r2SCAN+SOC predicts that Zn replacing Cu (Zn_{Cu}) in AsCuKNa [No. 11] (1 of 8 replaced) has a computed largest spacing between adjacent energy levels near the Fermi level of 0.787 eV and a computed energy gap between occupied and unoccupied states of 0.000 eV.
PBE0 predicts that P replacing O (P_{O}) (site 4 of 11) in Ca₅Ge₃O₁₁ [No. 2] (1 of 22 replaced) (remark: doubtful) has a computed largest spacing between adjacent energy levels near the Fermi level of 2.603 eV.
r2SCAN+rVV10 predicts that N replacing O (N_{O}) (next to 1 Al and 1 Mo) in Al₂MoO₉Sr₃ [No. 164] (dopant: N, 11.1%) has a computed largest spacing between adjacent energy levels near the Fermi level of 2.162 eV and a computed energy gap between occupied and unoccupied states of 0.000 eV.
DD-RSH-CAM gives P replacing O (P_{O}) (next to 1 Ge and 2 Zr) in GeO₈TiZr₂ [No. 65] (1 of 32 replaced) a computed largest spacing between adjacent energy levels near the Fermi level of 2.304 eV, a computed energy gap between occupied and unoccupied states of 2.304 eV, a total magnetic moment per cell of 1 Bohr magnetons and a largest local magnetic moment (spin contribution) of 0.425 Bohr magnetons.
HSEsol predicts that a neutral S-on-Pt antisite (next to 3 S and 3 Se) in SnPt3S4Se4 [Cm] (36-atom cell) has a computed largest spacing between adjacent energy levels near the Fermi level of 0.712 eV and a computed energy gap between occupied and unoccupied states of 0.712 eV.
HSE06 gives the neutral Ca self-interstitial (Caᵢ) in Br₆Ca₂Mn [No. 162] (27-atom simulation cell) a computed largest spacing between adjacent energy levels near the Fermi level of 2.670 eV, a total magnetic moment per cell of 13 Bohr magnetons and a largest local magnetic moment (spin contribution) of 4.578 Bohr magnetons.
r2SCANh gives CoO₆Sc₂Sn [No. 146] a computed largest spacing between adjacent energy levels near the Fermi level of 3.496 eV, a computed energy gap between occupied and unoccupied states of 3.496 eV and a largest local magnetic moment (spin contribution) of 2.674 Bohr magnetons.
r2SCAN gives a neutral missing Hg atom (v_{Hg}) in BeGeHgSe₄ [No. 82] (35-atom simulation cell) a computed largest spacing between adjacent energy levels near the Fermi level of 1.204 eV and a computed energy gap between occupied and unoccupied states of 0.000 eV.
HSE06 predicts that Sn replacing Ga (Sn_{Ga}) in Ga₂O₈SbTa [No. 65] (1 of 8 replaced) has a computed largest spacing between adjacent energy levels near the Fermi level of 3.194 eV and a computed energy gap between occupied and unoccupied states of 0.000 eV.
DD-RSH-CAM predicts that the neutral Mo self-interstitial (Moᵢ) in MoO₈SiY₂ [No. 5] (24-atom simulation cell) (remark: doubtful: the moment doesn't fit the electron count, so bands are partly filled on this k-mesh) has a computed largest spacing between adjacent energy levels near the Fermi level of 1.090 eV, a computed energy gap between occupied and unoccupied states of 0.000 eV, a total magnetic moment per cell of 1 Bohr magnetons and a largest local magnetic moment (spin contribution) of 1.539 Bohr magnetons.
LDA gives As replacing C (As_{C}) in Br₂CY₂ [No. 166] (1 of 7 replaced) a computed largest spacing between adjacent energy levels near the Fermi level of 0.798 eV and a computed energy gap between occupied and unoccupied states of 0.000 eV.
PBEsol predicts that a neutral missing Zn atom (v_{Zn}) (site 1 of 3) in CdMg₃O₇Zn₃ [No. 8] (28-atom simulation cell) has a computed largest spacing between adjacent energy levels near the Fermi level of 1.275 eV and a computed energy gap between occupied and unoccupied states of 0.000 eV.
SOGGA11 gives Al replacing B (Al_{B}) in BO₃Yb [No. 167] (1 of 8 replaced) (remark: 4f levels left out) a computed largest spacing between adjacent energy levels near the Fermi level of 5.952 eV and a computed energy gap between occupied and unoccupied states of 5.952 eV.
CAM-B3LYP gives As replacing P (As_{P}) in GaP [No. 136] (1 of 16 replaced) a computed largest spacing between adjacent energy levels near the Fermi level of 4.347 eV and a computed energy gap between occupied and unoccupied states of 4.347 eV. Experimentally, undoped GaP (F-43m) has a band gap of 2.2 eV.
HSE06 predicts that Cd replacing Ga (Cd_{Ga}) in As₄Ga₂SiZn [No. 121] (1 of 10 replaced) has a computed largest spacing between adjacent energy levels near the Fermi level of 1.592 eV and a computed energy gap between occupied and unoccupied states of 0.000 eV.
r2SCAN+D3(BJ)-ATM gives Te substituting for Br in Ca4N2BrI [R-3m] (1 in 4) (remark: doubtful: the moment doesn't fit the electron count, so bands are partly filled on this k-mesh) a computed largest spacing between adjacent energy levels near the Fermi level of 2.531 eV and a computed energy gap between occupied and unoccupied states of 0.000 eV.
r2SCAN predicts that S substituting for O (5-fold site) in Sr3V2O8 [R-3m] (1 in 32) has a computed largest spacing between adjacent energy levels near the Fermi level of 3.422 eV and a computed energy gap between occupied and unoccupied states of 3.422 eV. As measured, undoped Sr3V2O8 (rhombohedral, R-3m) has an optical gap of 3.85 eV (fundamental absorption boundary, optical absorption).
HSE06 gives a neutral As-on-Sb antisite (next to 3 Al and 1 Ga) in Ga3Al3As4Sb2 [P3m1] (48-atom cell) a computed largest spacing between adjacent energy levels near the Fermi level of 0.575 eV and a computed energy gap between occupied and unoccupied states of 0.575 eV.
TM predicts that cubic HfO₇V₂ [No. 205] has a computed largest spacing between adjacent energy levels near the Fermi level of 2.823 eV and a computed energy gap between occupied and unoccupied states of 2.823 eV.
HSE06 predicts that YCu2BiO2Se2 [P4mm] has a computed largest spacing between adjacent energy levels near the Fermi level of 1.393 eV and a computed energy gap between occupied and unoccupied states of 1.393 eV.
HSE06 gives Ag₂BiNa₄Sb [No. 38] a computed largest spacing between adjacent energy levels near the Fermi level of 0.983 eV and a computed energy gap between occupied and unoccupied states of 0.983 eV.
HISS predicts that Cu₃Ga₃Se₈Si [No. 81] has a computed largest spacing between adjacent energy levels near the Fermi level of 2.595 eV and a computed energy gap between occupied and unoccupied states of 2.595 eV.
PBEsol predicts that Se replacing Si (Se_{Si}) in ilmenite-type O₃SiZn (1 of 14 replaced) has a computed largest spacing between adjacent energy levels near the Fermi level of 2.767 eV and a computed energy gap between occupied and unoccupied states of 2.767 eV.
B3PW91 gives CsGdMnSe3 [Cmcm] (remark: not the ground state) a computed largest spacing between adjacent energy levels near the Fermi level of 2.377 eV, a computed energy gap between occupied and unoccupied states of 2.377 eV and a largest local magnetic moment (spin contribution) of 6.885 Bohr magnetons.
HSE06 gives Pt replacing Ni (Pt_{Ni}) in F₆HgNi [No. 148] (1 of 4 replaced) a computed largest spacing between adjacent energy levels near the Fermi level of 2.257 eV and a computed energy gap between occupied and unoccupied states of 2.257 eV.
HSE06 gives In replacing Cd (In_{Cd}) (site 3 of 6) in Cd₃SSe₂ [No. 156] (1 of 18 replaced) a computed largest spacing between adjacent energy levels near the Fermi level of 1.046 eV and a computed energy gap between occupied and unoccupied states of 0.000 eV.
HSE06 predicts that S replacing Te (S_{Te}) (next to 1 Be) in BeCd₄Te₅ [No. 8] (1 of 15 replaced) has a computed largest spacing between adjacent energy levels near the Fermi level of 1.692 eV and a computed energy gap between occupied and unoccupied states of 1.692 eV.
HSE06 gives the neutral H interstitial (Hᵢ) in F₆Fr₂KNi [No. 139] (30-atom simulation cell) (remark: doubtful) a computed largest spacing between adjacent energy levels near the Fermi level of 1.980 eV.
HSE06 gives Zr replacing Sn (Zr_{Sn}) in O₄SnSr₂ [No. 138] (1 of 4 replaced) a computed largest spacing between adjacent energy levels near the Fermi level of 4.814 eV and a computed energy gap between occupied and unoccupied states of 4.814 eV. When undoped O4SnSr2 (Cmce) is measured, the optical gap is 4.6 eV (roughly, at an unstated temperature, by optical absorption).
N12-SX predicts that a neutral Si-on-Te antisite defect (Si_{Te}) in a sheet of Si₂Te (24-atom simulation cell) has a computed largest spacing between adjacent energy levels near the Fermi level of 0.451 eV and a computed energy gap between occupied and unoccupied states of 0.451 eV.
r2SCAN gives a neutral missing K atom (v_{K}) (site 2 of 2) in K₄N₆O₁₂Ru [No. 148] (46-atom simulation cell) (remark: doubtful: the run may have ended in a false, metastable or unconverged electronic or spin state) a computed largest spacing between adjacent energy levels near the Fermi level of 2.644 eV and a computed energy gap between occupied and unoccupied states of 0.000 eV.
HSE06 predicts that Si replacing As (Si_{As}) (site 2 of 2) in As₂Ba₂Ge [No. 14] (1 of 16 replaced) (remark: doubtful: a hybrid seldom loses a moment, so this one has probably kept a false state from its start) has a computed largest spacing between adjacent energy levels near the Fermi level of 0.618 eV, a computed energy gap between occupied and unoccupied states of 0.000 eV, a total magnetic moment per cell of 0.000 Bohr magnetons and a largest local magnetic moment (spin contribution) of 0.000 Bohr magnetons.